DFT results

Measurements on PdCoO2 (R-3m) find a = 2.83, c = 17.73 Å (3R delafossite, 300 K). According to r2SCAN meta-GGA, delafossite PdCoO2 in R-3m has a unit-cell parameter a of 2.825 Å, a c-axis lattice parameter of 17.75 Å, a calculated density of 8.009 g/cm^3, a mean NN distance of 1.919 Å, a shortest Pd–neighbor distance in the first coordination shell of 2.000 Å and a longest Pd bond length in the first coordination shell of 2.000 Å.
Experiment gives LaZnAsO (P4/nmm) a = 4.095, c = 9.068 Å (powder). According to r2SCAN meta-GGA, ZrCuSiAs-type LaZnAsO in P4/nmm has a unit-cell parameter a of 4.090 Å, a c-axis lattice parameter of 9.108 Å, a calculated density of 6.434 g/cm^3 and a mean NN distance of 2.469 Å.
According to HSE06 hybrid DFT, Cu2Ga2Se3S in C2 (at 4 GPa) has a unit-cell parameter a of 12.06 Å, a lattice constant b of 5.493 Å, a c-axis lattice parameter of 5.467 Å, a calculated density of 5.492 g/cm^3, a mean NN distance of 2.313 Å and a shortest S–neighbor distance in the first coordination shell of 2.259 Å.
According to HSE06 hybrid DFT, ordered IrSbTe0.25Se0.75 in R3 has a unit-cell parameter a of 8.873 Å, a c-axis lattice parameter of 10.74 Å, a calculated density of 11.02 g/cm^3, a mean NN distance of 2.582 Å and a mean separation ⟨d⟩ between iridium and its 6 closest neighbors of 2.596 Å.
At the GGA-PBEsol level, ordered Cd0.75Hg0.25SnS in Cm (uniaxial [001] strain of +1%) shows a unit-cell parameter a of 11.97 Å, a lattice constant b of 7.913 Å, a c-axis lattice parameter of 7.299 Å, a calculated density of 6.512 g/cm^3, a mean NN distance of 2.677 Å and a shortest Cd–neighbor distance in the first coordination shell of 2.713 Å.
At the r2SCAN meta-GGA level, CuAlF6 in R-3 shows a unit-cell parameter a of 4.801 Å, a c-axis lattice parameter of 12.78 Å, a calculated density of 3.993 g/cm^3 and a mean NN distance of 1.818 Å.
According to r2SCAN meta-GGA, BaSrPCl in R3m has a unit-cell parameter a of 4.539 Å, a c-axis lattice parameter of 22.04 Å, a calculated density of 3.691 g/cm^3 and a mean NN distance of 3.116 Å.
At the r2SCAN meta-GGA level, Na2NiZnO4 in P2/m (uniaxial [100] strain of -1.2%) shows a unit-cell parameter a of 5.190 Å, a lattice constant b of 2.941 Å, a c-axis lattice parameter of 5.516 Å, a calculated density of 4.867 g/cm^3, a mean NN distance of 2.034 Å and a shortest Ni–neighbor distance in the first coordination shell of 1.905 Å.